DFT results

PBEsol run on Sr4TeS3 (Pm-3m) finished: density = 4.082 g cm⁻³, avg. NN distance rNN = 3.079 angstrom, unit cell dimension a = 6.159 angstrom, average distance d_avg from Te to the 6 nearest atoms = 3.079 angstrom, average distance d_avg from S to the 6 nearest atoms = 3.079 angstrom
r2SCAN run on InScAl2O6 (Cm) finished: density = 4.749 g cm⁻³, avg. NN distance rNN = 1.880 angstrom, average distance d_avg from Sc to the 6 nearest atoms = 2.148 angstrom
r2SCAN+D3(BJ) run on Bi4Sb4S6Te5Se (Pm) finished: density = 6.438 g cm⁻³, avg. NN distance rNN = 2.886 angstrom, unit cell dimension a = 7.141 angstrom, lattice parameter b = 4.123 angstrom, c = 19.70 angstrom, β (conventional cell) = 97.00 deg
PBEsol run on Mg3ZnSi4O12 (C2) finished: density = 2.613 g cm⁻³, avg. NN distance rNN = 1.688 angstrom, unit cell dimension a = 10.95 angstrom, lattice parameter b = 10.84 angstrom, c = 5.480 angstrom, β (conventional cell) = 120.0 deg
PBE run on HfZrTi2O8 (I-4) finished: density = 6.243 g cm⁻³, avg. NN distance rNN = 1.904 angstrom, unit cell dimension a = 4.986 angstrom, c = 10.56 angstrom, average distance d_avg from Ti to the 4 nearest atoms = 1.855 angstrom
PBEsol run on In2Ga3AlSb4As2 (Cm) finished: density = 5.364 g cm⁻³, avg. NN distance rNN = 2.586 angstrom, unit cell dimension a = 16.10 angstrom, lattice parameter b = 4.301 angstrom, c = 10.26 angstrom, β (conventional cell) = 106.0 deg
r2SCAN run on Pd4Sb4Te3Se (R3) finished: density = 8.084 g cm⁻³, avg. NN distance rNN = 2.696 angstrom, unit cell dimension a = 9.286 angstrom, c = 11.34 angstrom, average distance d_avg from Se to the 4 nearest atoms = 2.725 angstrom, average distance d_avg from Te to the 4 nearest atoms = 2.775 angstrom
PBEsol run on TiIn (Imma) finished: density = 7.186 g cm⁻³, avg. NN distance rNN = 2.828 angstrom, unit cell dimension a = 3.261 angstrom, lattice parameter b = 4.752 angstrom, c = 9.702 angstrom, average distance d_avg from Ti to the 12 nearest atoms = 3.021 angstrom
rVV10 run on W2Nb2SeS3Te4 (P3m1) finished: density = 7.260 g cm⁻³, avg. NN distance rNN = 2.610 angstrom, unit cell dimension a = 3.491 angstrom, c = 26.85 angstrom, average distance d_avg from S to the 3 nearest atoms = 2.483 angstrom, average distance d_avg from Se to the 3 nearest atoms = 2.611 angstrom
PBE run on In2Ga2AlSb2As3 (Cm) finished: density = 5.053 g cm⁻³, avg. NN distance rNN = 2.566 angstrom, unit cell dimension a = 14.31 angstrom, lattice parameter b = 4.320 angstrom, c = 10.54 angstrom, β (conventional cell) = 119.3 deg
PBEsol run on Fe3Co3NiPd2 (P31m) finished: density = 9.636 g cm⁻³, avg. NN distance rNN = 2.490 angstrom, unit cell dimension a = 4.435 angstrom, c = 6.229 angstrom, average distance d_avg from Pd to the 12 nearest atoms = 2.579 angstrom, average distance d_avg from Ni to the 12 nearest atoms = 2.568 angstrom
PBE run on Fe3NiO4 (Pm-3m) finished: density = 6.089 g cm⁻³, avg. NN distance rNN = 2.147 angstrom, unit cell dimension a = 4.293 angstrom, average distance d_avg from Fe to the 6 nearest atoms = 2.147 angstrom, average distance d_avg from Ni to the 6 nearest atoms = 2.147 angstrom
PBEsol run on BeGeAsP (I212121) finished: density = 4.205 g cm⁻³, avg. NN distance rNN = 2.234 angstrom, unit cell dimension a = 5.273 angstrom, lattice parameter b = 5.289 angstrom, c = 10.62 angstrom, average distance d_avg from Be to the 4 nearest atoms = 2.204 angstrom
PBE run on Ta2NbSi6 (C222) finished: density = 7.834 g cm⁻³, avg. NN distance rNN = 2.583 angstrom, unit cell dimension a = 4.807 angstrom, lattice parameter b = 8.329 angstrom, c = 6.600 angstrom, average distance d_avg from Ta to the 10 nearest atoms = 2.714 angstrom
PBE run on Y3Sb2As (Immm) finished: density = 5.760 g cm⁻³, avg. NN distance rNN = 2.994 angstrom, unit cell dimension a = 4.273 angstrom, lattice parameter b = 6.098 angstrom, c = 12.95 angstrom, average distance d_avg from Sb to the 6 nearest atoms = 3.078 angstrom
PBEsol run on Cu4Bi3SbS8 (Pm) finished: density = 6.263 g cm⁻³, avg. NN distance rNN = 2.342 angstrom, unit cell dimension a = 6.120 angstrom, lattice parameter b = 3.848 angstrom, c = 14.18 angstrom, β (conventional cell) = 90.13 deg
PBEsol run on RuIr2NiAl4 (Pmmm) finished: density = 10.47 g cm⁻³, avg. NN distance rNN = 2.548 angstrom, unit cell dimension a = 2.962 angstrom, lattice parameter b = 5.840 angstrom, c = 5.977 angstrom, average distance d_avg from Ir to the 14 nearest atoms = 2.746 angstrom
PBEsol run on Cu3O4 (Fd-3m) finished: density = 6.115 g cm⁻³, avg. NN distance rNN = 1.930 angstrom, unit cell dimension a = 8.209 angstrom, average distance d_avg from Cu to the 4 nearest atoms = 1.956 angstrom
PBE run on InAl3O6 (R3) finished: density = 4.974 g cm⁻³, avg. NN distance rNN = 1.912 angstrom, unit cell dimension a = 5.006 angstrom, c = 13.46 angstrom, average distance d_avg from Al to the 6 nearest atoms = 1.954 angstrom
PBEsol run on Pt3CoSi4 (P21/m) finished: density = 11.23 g cm⁻³, avg. NN distance rNN = 2.357 angstrom, unit cell dimension a = 5.389 angstrom, lattice parameter b = 3.518 angstrom, c = 11.80 angstrom, β (conventional cell) = 90.21 deg
rev-vdW-DF2 run on NiRhAs2Se6 (C2) finished: density = 5.974 g cm⁻³, avg. NN distance rNN = 2.458 angstrom, unit cell dimension a = 6.435 angstrom, lattice parameter b = 11.17 angstrom, c = 6.396 angstrom, β (conventional cell) = 108.2 deg
PBE run on AlIn3P2As2 (Fmm2) finished: density = 4.599 g cm⁻³, avg. NN distance rNN = 2.496 angstrom, unit cell dimension a = 8.401 angstrom, lattice parameter b = 8.431 angstrom, c = 11.89 angstrom, average distance d_avg from In to the 4 nearest atoms = 2.624 angstrom
PBE run on Sc3InN4 (Pm-3m) finished: density = 5.332 g cm⁻³, avg. NN distance rNN = 2.283 angstrom, unit cell dimension a = 4.566 angstrom, average distance d_avg from Sc to the 6 nearest atoms = 2.283 angstrom, average distance d_avg from In to the 6 nearest atoms = 2.283 angstrom
rVV10 run on Pb4SO3 (Pm) finished: density = 8.212 g cm⁻³, avg. NN distance rNN = 2.329 angstrom, unit cell dimension a = 5.854 angstrom, lattice parameter b = 5.317 angstrom, c = 5.913 angstrom, β (conventional cell) = 93.09 deg
PBEsol run on TiTaO4 (Pmn21) finished: density = 7.306 g cm⁻³, avg. NN distance rNN = 1.969 angstrom, unit cell dimension a = 2.967 angstrom, lattice parameter b = 9.487 angstrom, c = 4.729 angstrom, average distance d_avg from Ta to the 6 nearest atoms = 2.022 angstrom
PBE run on Li4NaAg3S4 (P-43m) finished: density = 3.768 g cm⁻³, avg. NN distance rNN = 2.607 angstrom, unit cell dimension a = 6.050 angstrom, average distance d_avg from Ag to the 4 nearest atoms = 2.608 angstrom, average distance d_avg from Na to the 4 nearest atoms = 2.657 angstrom
PBEsol run on double perovskite LiBa2ReO6 (Fm-3m) finished: density = 7.043 g cm⁻³, avg. NN distance rNN = 2.116 angstrom, unit cell dimension a = 8.101 angstrom, average distance d_avg from Ba to the 12 nearest atoms = 2.867 angstrom; vs measured: a = 8.121 Å (single crystal, single-crystal diffraction)
PBEsol run on In2Al2P3As (Pm) finished: density = 3.992 g cm⁻³, avg. NN distance rNN = 2.440 angstrom, unit cell dimension a = 7.008 angstrom, lattice parameter b = 4.047 angstrom, c = 13.45 angstrom, β (conventional cell) = 100.0 deg
PBE run on Rb2Cd8As3P3 (P2/m) finished: density = 5.309 g cm⁻³, avg. NN distance rNN = 2.766 angstrom, unit cell dimension a = 7.778 angstrom, lattice parameter b = 4.488 angstrom, c = 12.70 angstrom, β (conventional cell) = 101.7 deg
PBEsol run on BaSrTiSnO6 (I-4) finished: density = 6.263 g cm⁻³, avg. NN distance rNN = 2.123 angstrom, unit cell dimension a = 5.666 angstrom, c = 8.054 angstrom, average distance d_avg from Sr to the 12 nearest atoms = 2.839 angstrom, average distance d_avg from Ba to the 12 nearest atoms = 2.841 angstrom
PBE run on Al2InGa2P3As2 (Cm) finished: density = 3.991 g cm⁻³, avg. NN distance rNN = 2.429 angstrom, unit cell dimension a = 13.33 angstrom, lattice parameter b = 4.010 angstrom, c = 9.850 angstrom, β (conventional cell) = 119.5 deg
PBE run on LiSrB3S6 (Cc) finished: density = 2.212 g cm⁻³, avg. NN distance rNN = 1.980 angstrom, unit cell dimension a = 15.05 angstrom, lattice parameter b = 8.783 angstrom, c = 8.128 angstrom, β (conventional cell) = 116.8 deg; vs measured: a = 14.933, b = 8.703, c = 7.866 Å (diffraction, on the paper's own axes)